DFT results

PET-MAD-S 1.6 (machine-learned potential) run on Zr2HfCN2 [I4/mmm] finished: elastic constant C44 = 122.2 GPa, Poisson's ratio (Hill average) = 0.210, longitudinal speed of sound in a polycrystal = 6.745 km/s, transverse speed of sound in a polycrystal = 4.085 km/s, elastic Debye temperature = 582.9 K
EAM (force field) run on hexagonal intermetallic NiCuAl2 [P-6m2] (remark: doubtful: it relaxed to a cell whose proportions differ from the given one's by over 8%) finished: elastic constant C44 = 18.99 GPa, Poisson's ratio (Hill average) = 0.357, longitudinal speed of sound in a polycrystal = 4.486 km/s, transverse speed of sound in a polycrystal = 2.115 km/s, elastic Debye temperature = 293.6 K
PET-OMAD-S (machine-learned potential) run on tetragonal SnHgSeTe [P4/mmm] finished: elastic constant C44 = 14.69 GPa, Poisson's ratio (Hill average) = 0.332, longitudinal speed of sound in a polycrystal = 3.129 km/s, transverse speed of sound in a polycrystal = 1.569 km/s, elastic Debye temperature = 175.3 K
PBEsol run on trigonal indium gallium antimonide (InGaSb2) [P3m1] (remark: doubtful) finished: elastic constant C44 = 19.62 GPa, Poisson's ratio (Hill average) = 0.278, Vickers hardness (empirical estimate) = 3.599 GPa, longitudinal speed of sound in a polycrystal = 3.712 km/s, transverse speed of sound in a polycrystal = 2.057 km/s, elastic Debye temperature = 215.9 K
PBEsol run on beta-tin nitride finished: elastic constant C44 = 33.73 GPa
PET-OMat-S (machine-learned potential) run on tetragonal lanthanum aluminum iron oxide (La2AlFeO6) [P4/mmm] finished: elastic constant C44 = 115.0 GPa, Poisson's ratio (Hill average) = 0.168, longitudinal speed of sound in a polycrystal = 6.384 km/s, transverse speed of sound in a polycrystal = 4.032 km/s, elastic Debye temperature = 588.2 K
PET-MAD-S 1.6 (machine-learned potential) run on HfWC2 [P4/mmm] finished: elastic constant C44 = 109.8 GPa, Poisson's ratio (Hill average) = 0.281, longitudinal speed of sound in a polycrystal = 5.881 km/s, transverse speed of sound in a polycrystal = 3.248 km/s, elastic Debye temperature = 482.4 K
PET-MAD-S 1.6 (machine-learned potential) run on trigonal tungsten molybdenum nitride (WMoN2) [P3m1] finished: elastic constant C44 = 41.27 GPa
GFN1-xTB (tight binding) run on rhombohedral indium aluminum phosphide (In3Al2P5) [R3m] finished: elastic constant C44 = 24.75 GPa, Poisson's ratio (Hill average) = 0.319, Vickers hardness (empirical estimate) = 4.208 GPa, longitudinal speed of sound in a polycrystal = 5.267 km/s, transverse speed of sound in a polycrystal = 2.714 km/s, elastic Debye temperature = 312.4 K
GFN1-xTB (tight binding) run on In4AlP5 [R3m] finished: elastic constant C44 = 23.86 GPa, Poisson's ratio (Hill average) = 0.326, Vickers hardness (empirical estimate) = 4.024 GPa, longitudinal speed of sound in a polycrystal = 4.961 km/s, transverse speed of sound in a polycrystal = 2.523 km/s, elastic Debye temperature = 286.2 K
LDA run on CsCl-type ruthenium aluminide, using the RuSi cell parameters finished: elastic constant C44 = 169.6 GPa, Poisson's ratio (Hill average) = 0.294, longitudinal speed of sound in a polycrystal = 7.504 km/s, transverse speed of sound in a polycrystal = 4.051 km/s, elastic Debye temperature = 585.1 K; vs lab value: unstrained RuAl (Pm-3m): Poisson's ratio = 0.28 (polycrystal, experimental column of Table 8)
PBE run on rock-salt ZrN [Fm-3m] finished: elastic constant C44 = 115.8 GPa, Poisson's ratio (Hill average) = 0.255, longitudinal speed of sound in a polycrystal = 7.906 km/s, transverse speed of sound in a polycrystal = 4.535 km/s, elastic Debye temperature = 650.4 K; vs lab value: C44 = 138 GPa (rock salt), Poisson's ratio = 0.22 (sound velocity), Debye temperature = 515 K (B1, calorimetric, computed per mole of metal atoms, not per mole of all atoms, low-temperature specific heat)
LDA run on cinnabar-type cadmium telluride finished: elastic constant C44 = 13.92 GPa, Poisson's ratio (Hill average) = 0.218, longitudinal speed of sound in a polycrystal = 2.518 km/s, transverse speed of sound in a polycrystal = 1.512 km/s, elastic Debye temperature = 164.0 K; vs lab value: CdTe (F-43m): Poisson's ratio = 0.4; CdTe (phase not stated): Debye temperature = 158 K (low-temperature limit); CdTe (zincblende, F-43m): longitudinal speed of sound = 3.4 km/s (300 K), transverse speed of sound = 1.7 km/s (300 K)
PBEsol run on PbGeC2 [P3m1] finished: elastic constant C44 = 72.56 GPa, Poisson's ratio (Hill average) = 0.224, longitudinal speed of sound in a polycrystal = 5.413 km/s, transverse speed of sound in a polycrystal = 3.228 km/s, elastic Debye temperature = 432.0 K
MACE-MPA-0 (machine-learned potential) run on Sc2FeBiO6 [R3] finished: elastic constant C44 = 55.56 GPa, Poisson's ratio (Hill average) = 0.335, longitudinal speed of sound in a polycrystal = 6.287 km/s, transverse speed of sound in a polycrystal = 3.131 km/s, elastic Debye temperature = 447.2 K
MACE-MPA-0 (machine-learned potential) run on trigonal Mg4SSeTe2 [P3m1] finished: elastic constant C44 = 12.91 GPa, Poisson's ratio (Hill average) = 0.350, longitudinal speed of sound in a polycrystal = 4.479 km/s, transverse speed of sound in a polycrystal = 2.154 km/s, elastic Debye temperature = 232.9 K
SevenNet-l3i5 (machine-learned potential) run on PtAu [R-3m] finished: elastic constant C44 = 27.95 GPa, Poisson's ratio (Hill average) = 0.403, longitudinal speed of sound in a polycrystal = 3.549 km/s, transverse speed of sound in a polycrystal = 1.433 km/s, elastic Debye temperature = 188.6 K
PBEsol run on TiN [Fm-3m], on the lattice of HfN finished: elastic constant C44 = 134.2 GPa, Poisson's ratio (Hill average) = 0.142, longitudinal speed of sound in a polycrystal = 7.372 km/s, transverse speed of sound in a polycrystal = 4.761 km/s, elastic Debye temperature = 691.1 K; vs lab value: unstrained TiN (B1, Fm-3m): Debye temperature = 636 K (calorimetric, computed per mole of metal atoms, not per mole of all atoms, low-temperature specific heat); unstrained TiN (Fm-3m): Poisson's ratio = 0.25, longitudinal speed of sound = 9.4 km/s (Brillouin scattering), transverse speed of sound = 5.72 km/s (Brillouin scattering); unstrained TiN (cubic, Fm-3m): C44 = 170 GPa
PBE+D3(BJ) run on HgZnTe2 [R3m] (remark: doubtful) finished: elastic constant C44 = 14.47 GPa, Poisson's ratio (Hill average) = 0.340, longitudinal speed of sound in a polycrystal = 3.111 km/s, transverse speed of sound in a polycrystal = 1.532 km/s, elastic Debye temperature = 161.4 K
PET-OMat-S (machine-learned potential) run on hexagonal intermetallic BaSrMg4 [P63mc] finished: elastic constant C44 = 7.71 GPa, Poisson's ratio (Hill average) = 0.334, longitudinal speed of sound in a polycrystal = 3.511 km/s, transverse speed of sound in a polycrystal = 1.751 km/s, elastic Debye temperature = 183.4 K
PET-OMat-S (machine-learned potential) run on defect chalcopyrite HgGa2Se4 [I-4] finished: elastic constant C44 = 25.94 GPa, Poisson's ratio (Hill average) = 0.254, longitudinal speed of sound in a polycrystal = 3.124 km/s, transverse speed of sound in a polycrystal = 1.795 km/s, elastic Debye temperature = 197.3 K
PBEsol run on hexagonal bismuth gallium oxide (BiGaO3) [P63/mmc] finished: elastic constant C44 = 88.90 GPa, Poisson's ratio (Hill average) = 0.366, longitudinal speed of sound in a polycrystal = 5.183 km/s, transverse speed of sound in a polycrystal = 2.381 km/s, elastic Debye temperature = 335.8 K
PBE run on tetragonal Sc2O2Te [I4/mmm] finished: elastic constant C44 = 18.47 GPa, Poisson's ratio (Hill average) = 0.298, longitudinal speed of sound in a polycrystal = 5.379 km/s, transverse speed of sound in a polycrystal = 2.884 km/s, elastic Debye temperature = 376.5 K
PET-OMat-S (machine-learned potential) run on tetragonal intermetallic WMo3 [P4/mmm] finished: elastic constant C44 = 107.0 GPa, Poisson's ratio (Hill average) = 0.297, longitudinal speed of sound in a polycrystal = 5.846 km/s, transverse speed of sound in a polycrystal = 3.139 km/s, elastic Debye temperature = 415.1 K
PET-OMat-S (machine-learned potential) run on IrNi2Si6 [P-3m1] finished: elastic constant C44 = 33.93 GPa
SevenNet-0 (machine-learned potential) run on hexagonal bismuth scandium aluminum oxide (Bi2ScAlO6) [P-6m2] finished: elastic constant C44 = 74.16 GPa, Poisson's ratio (Hill average) = 0.379, longitudinal speed of sound in a polycrystal = 5.422 km/s, transverse speed of sound in a polycrystal = 2.394 km/s, elastic Debye temperature = 333.3 K
EAM (force field) run on FeNi2 [I4/mmm] finished: elastic constant C44 = 241.4 GPa, Poisson's ratio (Hill average) = 0.284, longitudinal speed of sound in a polycrystal = 7.125 km/s, transverse speed of sound in a polycrystal = 3.913 km/s, elastic Debye temperature = 593.4 K
SevenNet-l3i5+D3(BJ) (machine-learned potential) run on LaAgOSe [P3m1] finished: elastic constant C44 = 6.59 GPa, Poisson's ratio (Hill average) = 0.416, longitudinal speed of sound in a polycrystal = 3.632 km/s, transverse speed of sound in a polycrystal = 1.378 km/s, elastic Debye temperature = 163.4 K
PET-MAD-S 1.6 (machine-learned potential) run on YSc2Al2N5 [R-3m] finished: elastic constant C44 = 135.7 GPa
SevenNet-0 (machine-learned potential) run on trigonal intermetallic AgNiAl3 [P3m1] finished: elastic constant C44 = 26.34 GPa, Poisson's ratio (Hill average) = 0.392, longitudinal speed of sound in a polycrystal = 5.297 km/s, transverse speed of sound in a polycrystal = 2.231 km/s, elastic Debye temperature = 299.3 K
PET-OMat-S (machine-learned potential) run on rhombohedral intermetallic CoNiAl4 [R-3m] finished: elastic constant C44 = 42.37 GPa, Poisson's ratio (Hill average) = 0.331, longitudinal speed of sound in a polycrystal = 6.367 km/s, transverse speed of sound in a polycrystal = 3.204 km/s, elastic Debye temperature = 432.2 K
PET-OMat-S (machine-learned potential) run on Ti2NbN3 [P-3m1] finished: elastic constant C44 = 167.8 GPa